First-principles data

Formula & Space group & Case & measured & Theory & Remark & Theoretical widest gap near the Fermi level [eV] & Theoretical gap between filled and empty levels [eV] \\
\hline
Al₄Sc₃YN₈ & Cm & neutral missing Al atom (VAl) (site 4 of 4), 48-atom cell & - & DFT (r2SCAN) & doubtful: the moment doesn't fit the electron count, so bands are partly filled on this k-mesh & 1.159 & 0.000 \\
wurtzite CdTe & P6₃mc & Be replacing Cd (BeCd), 1 in 18 & CdTe (P63mc): band gap = 1.47 eV (film, UV-Vis absorption) & hybrid DFT (HSE06) & - & 1.698 & 1.698 \\